Compound  Space group  System  Method  Remark  Result  lab value
arsenopyrite-type AsFeTe  -  absolute temperature 600 K  DFT-r2SCAN  -  100 × F_cubic/F_harmonic at classical thermal displacements 16; four-phonon percentage of the total scattering rate of heat-carrying phonons 4; percent of lattice heat conduction due to interband phonon tunneling 2  -
BaCoN3  C2/m, #12  -  DFT-r2SCAN  without LO-TO splitting  top zone-centre optical mode 1913 1/cm  -
Cd2HgS3  Cc, #9  hole-type charge carriers  r2SCAN + SOC  The undoped crystal's own electrons and holes change the coefficient by 10 μV/K or more up to 10¹⁸ per cm³ at 900 K, and the second set's often at heavier doping and lower temperature too. Those values hang on the gap, and on giving electrons and holes the same relaxation time. r2SCAN usually makes a gap too narrow. HSE06 gives these bands a gap of 1.51 eV  thermopower S with 1e+18 carriers/cm³ at 300 K 592 uV/K; thermopower S with 1e+19 carriers/cm³ at 300 K 394 uV/K; thermopower S with 1e+20 carriers/cm³ at 300 K 204 uV/K; thermopower S with 1e+21 carriers/cm³ at 300 K 63 uV/K  -
Sr2CuO2I2  I4/mmm  -  r2SCAN+rVV10  -  mean vibrational wavenumber of the Sr sublattice 137 1/cm; mean vibrational wavenumber of the Cu sublattice 191 1/cm; mean vibrational wavenumber of the O sublattice 338 1/cm; mean vibrational wavenumber of the I sublattice 83 1/cm  -
gamma-N5P3  Imm2, #44  -  DFT-r2SCAN  -  lattice vibrational free energy at 50 K 121 meV atom⁻¹; lattice vibrational free energy at 100 K 121 meV atom⁻¹; lattice vibrational free energy at 200 K 118 meV atom⁻¹; lattice vibrational free energy at 298 K 112 meV atom⁻¹; lattice vibrational free energy at 600 K 67 meV atom⁻¹; lattice vibrational free energy at 1000 K -40 meV atom⁻¹  -
O2Si  P21/c, #14  hole-type charge carriers  HSE06 + SOC  -  thermopower S with 1e+18 carriers/cm³ at 300 K 645 uV/K; thermopower S with 1e+19 carriers/cm³ at 300 K 447 uV/K; thermopower S with 1e+20 carriers/cm³ at 300 K 256 uV/K; thermopower S with 1e+21 carriers/cm³ at 300 K 112 uV/K  -
Ba2BrN  R-3m, #166  -  r2SCAN + SOC  The undoped crystal's own electrons and holes change the coefficient by 10 μV/K or more up to 10¹⁸ per cm³ at 900 K, and the second set's often at heavier doping and lower temperature too. Those values hang on the gap, and on giving electrons and holes the same relaxation time. r2SCAN usually makes a gap too narrow. HSE06 gives these bands a gap of 1.90 eV  intrinsic carrier concentration ni at T = 900 K 2e+17 cm^-3  -
Li4P2Sr  R-3m, #166  conduction-band electrons  HSE06 + SOC  -  thermopower S with 1e+18 carriers/cm³ at 300 K -519 uV/K; thermopower S with 1e+19 carriers/cm³ at 300 K -323 uV/K; thermopower S with 1e+20 carriers/cm³ at 300 K -144 uV/K; thermopower S with 1e+21 carriers/cm³ at 300 K -42 uV/K  -
BaZnCr2O8  R-3  at 600 K  DFT-r2SCAN  -  100 × F_cubic/F_harmonic at classical thermal displacements 20; four-phonon percentage of the total scattering rate of heat-carrying phonons 20; percent of lattice heat conduction due to interband phonon tunneling 38  -
Gd5La3O12  I212121, #24  -  r2SCAN and HSE06  signs depend on the cell's orientation  d14 -0.3 pC/N; d25 -0.1 pC/N; d36 -0.4 pC/N  -
InIrO4  P21/c, #14  -  DFT-r2SCAN  -  E_form -1.2 eV per atom  -
CrFLaO4  C2/m, #12  -  DFT-r2SCAN  -  mean vibrational wavenumber of the La sublattice 133 1/cm; mean vibrational wavenumber of the Cr sublattice 455 1/cm; mean vibrational wavenumber of the O sublattice 420 1/cm; mean vibrational wavenumber of the F sublattice 237 1/cm  -
O4PtZn2  Imma, #74  -  DFT-r2SCAN  -  upper limit of the phonon spectrum 664 1/cm; frequency of the uppermost LO branch as q → 0 664 1/cm; centroid of the phonon DOS 354 1/cm; first-moment Debye temperature 680 K; max. phononic bandgap width 0 1/cm; zero-point energy 65.9 meV atom⁻¹  -
Ba5PN5  C2/m  -  DFT-r2SCAN  -  mean Ba on-site force constant 89 N/m; mean P on-site force constant 562 N/m; mean N on-site force constant 178 N/m  -
rutile GeO2  P42/mnm, #136  absolute temperature 300 K  DFT-r2SCAN  -  lattice thermal conductivity κL in the a direction 39 W m⁻¹ K⁻¹; κ_lat (b axis) 39 W m⁻¹ K⁻¹; c-axis phonon thermal conductivity kph 62 W m⁻¹ K⁻¹  GeO2 (P42/mnm): thermal conductivity = 52.9 W/(m K) (film, 1100 nm, along c, 300 K, time-domain thermoreflectance)
defect chalcopyrite CdIn2Se4  I-4, #82  -  r2SCAN+rVV10 and r2SCAN  -  highest longitudinal piezoelectric constant e 0.28 C m⁻²; maximum longitudinal piezoelectric strain coefficient 5.9 pC/N; largest piezoelectric shear constant d 11.5 pC/N; magnitude of dh 0.0 pC/N; maximum longitudinal piezoelectric voltage coefficient g33* 63.9 mV m/N; maximum k_t² 1.3 %  -